triclinic Mn3PtO12H8 (#2) by r²SCAN+rVV10 -> volume per atom 8 Å^3/atom
monoclinic YPb2SbO6 (#5) by r2SCAN -> volume per atom 15 Å^3/atom [observed: YPb2SbO6 (C2/c): volume = 14.33 Å³/atom (300 K, diffraction)]
tetragonal Ac7BaSb5Te2Se (#123) by r²SCAN+rVV10 -> volume per atom 38 Å^3/atom
tetragonal Ni4NdCaP4 (#123) by r2SCAN -> volume per atom 14 Å^3/atom
orthorhombic sodium cuprate(III) (#63) by r²SCAN+U+rVV10 -> volume per atom 13 Å^3/atom [observed: NaCuO2 (C2/m): volume = 11.44 Å³/atom (diffraction)]
cubic SnTlK3S4 (#218) by r²SCAN+rVV10 -> volume per atom 30 Å^3/atom
B1 barium monotelluride by r²SCAN+rVV10 -> volume per atom 43 Å^3/atom [observed: volume = 42.62 Å³/atom (diffraction)]
monoclinic ZnLiGe3N5 (#4) by r2SCAN -> volume per atom 11 Å^3/atom
orthorhombic zinc(II) sulfide (#62) by rev-vdW-DF2 -> volume per atom 21 Å^3/atom [observed: ZnS (16-layer polytype, P63mc): volume = 19.78 Å³/atom (diffraction)]
hexagonal Hg2Ta3Sc2C4 (#194) by r2SCAN -> volume per atom 14 Å^3/atom
tetragonal Cd4MgO5 (#139) by r²SCAN+rVV10 -> volume per atom 12 Å^3/atom
tetragonal Pd4Mn (#87) by r2SCAN -> volume per atom 15 Å^3/atom
Na17Li3H2(CH3)2(CN2)8 (P1) by r²SCAN+rVV10 -> volume per atom 12 Å^3/atom
orthorhombic bismuth antimonate (#52) by r2SCAN -> volume per atom 13 Å^3/atom [observed: BiSbO4 (C2/c): volume = 12.86 Å³/atom (293 K, diffraction)]
Tl2Cd5Te8 (I-4m2) by r²SCAN+rVV10 -> volume per atom 35 Å^3/atom
tetragonal Sn3HfBi4Ba4K4O24 (#107) by r2SCAN -> volume per atom 14 Å^3/atom
Sr4LaBiSe4 (I4/m) by r2SCAN -> volume per atom 32 Å^3/atom
K4Na4Tl3InAl4F24 (P-43m) by r²SCAN+rVV10 -> volume per atom 14 Å^3/atom
orthorhombic GeSi2 (#74) by r2SCAN -> volume per atom 21 Å^3/atom
YRhO3 (R-3) by r2SCAN -> volume per atom 12 Å^3/atom
LaY3Hf3N8 (Cmc21) by r2SCAN -> volume per atom 14 Å^3/atom
Mg4TiO5 (I4/mmm) by r2SCAN -> volume per atom 10 Å^3/atom
TiMoC2 (P63/mmc) by r2SCAN -> volume per atom 10 Å^3/atom
Sc2PdSn (Fm-3m) by PBEsol -> volume per atom 20 Å^3/atom